Computed values

Task: estimate the r2SCAN+rVV10 result for AgLaTiO4 (I4mm) (remark: doubtful: it includes the strain energy of another functional's geometry).
Answer: formation energy -2.90 eV/atom

Measurements on GaSb (F-43m) find a formation enthalpy of -41.9 kJ/mol.
Q: What does LDA give for tetragonal GaSb (I-4m2)?
A: The formation energy is 0.00 eV/atom.

Q: What does PW91 give for HfNiSi4 (P2/c) (remark: doubtful: it includes the strain energy of another functional's geometry)?
A: The formation energy is -0.20 eV/atom.

Q: What does PBEsol give for cubic KLaSnRuO6 (F-43m)?
A: The formation energy is -1.89 eV/atom.